First-principles data

crystal; space group; case; method; result; lab value
Mg6Pt5Zn; P2/m; -; r²SCAN; "shear modulus 50 GPa; Young's modulus 132 GPa"; -
GaNi6Zn5; P2/m; -; r²SCAN; "density 8.92 g/cm³; energy above competing phases -3 meV/atom; cohesive energy 3.46 eV/atom; states at Fermi level 0.29 per eV per atom"; -
Bi5Fe2O12; C2/m; -; r2SCAN+rVV10; "density 8.72 g/cm³; energy above competing phases 40 meV/atom; cohesive energy 4.32 eV/atom; states at Fermi level 0.20 per eV per atom"; -
Cu2Nb8O21; C2/m; Ni at an interstitial site; r2SCAN, against HSE06's band edges; "defect's donor level, below the conduction-band bottom 0.10 eV; defect's deepest level, from the nearer band edge 1.00 eV"; -
MgMnO6Zr2; R3; -; r2SCAN+U; volume 11.9 Å³/atom; -
LaNbO6Te; P-1; -; HSE06 with spin-orbit coupling; "excess of the least direct gap over the band gap by HSE06 with spin-orbit coupling 0.04 eV; narrowing of HSE06's band gap by spin-orbit coupling 0.03 eV"; -
HfO9V3; P21/c; -; r2SCAN+U; volume 13.7 Å³/atom; -
InVO4; Cmcm; -; r²SCAN; volume 13.6 Å³/atom; volume = 13.53 Å³/atom (diffraction)
SnTe3; P4/mmm; (001) surface; r2SCAN+rVV10; work function 4.76 eV; -
Cu2HgS3SiTe; Cm; -; r2SCAN+rVV10; volume 21.0 Å³/atom; -
AgPb15Te24; P1; -; r2SCAN+rVV10; volume 33.5 Å³/atom; -
CeCuGe2; Cmcm; -; r²SCAN; net magnetic moment 0.00 μB/atom; -
Ga4La3Pd4; Immm; -; r²SCAN; formation energy -0.86 eV/atom; -
2H-AgAlO2; -; -; HSE06; theoretical least direct gap 4.08 eV; -
AuGa2Zr; P4/mmm; neutral Ga-site vacancy; GGA-PBEsol; change of the net moment by a vacancy 0.00 μB; -
half-Heusler HfIrSb; -; (110) surface; the study of adsorption in HSE06+D4 (starting from r2SCAN's structures); "adsorption energy of O by HSE06+D4 -1.14 eV; adsorption energy of C by HSE06+D4 3.34 eV; adsorption energy of C less that of O by HSE06+D4 4.47 eV"; -